Zn3WN4 (space group Pmc2_1) by GLLB-SC → calculated Eg 1.52 eV; vs measured: Zn3WN4 (Pmn21): band gap = 4.0 eV (powder, diffuse reflectance)
Ba2ZrSnO6 (space group Fm-3m), +0.75% uniaxial strain along [111] by PBE → strain energy 0.532 meV/atom, uniaxial stress σ (positive in tension) 1.618 GPa
ZnSnN2 (zinc tin nitride) (space group P-6m2) by PBEsol+D3(BJ) → DOS within ~0.2 eV of EF 0.240 states/eV per atom
ZrTiN2 (space group R-3m) by PBE → DOS within ~0.2 eV of EF 0.381 states/eV per atom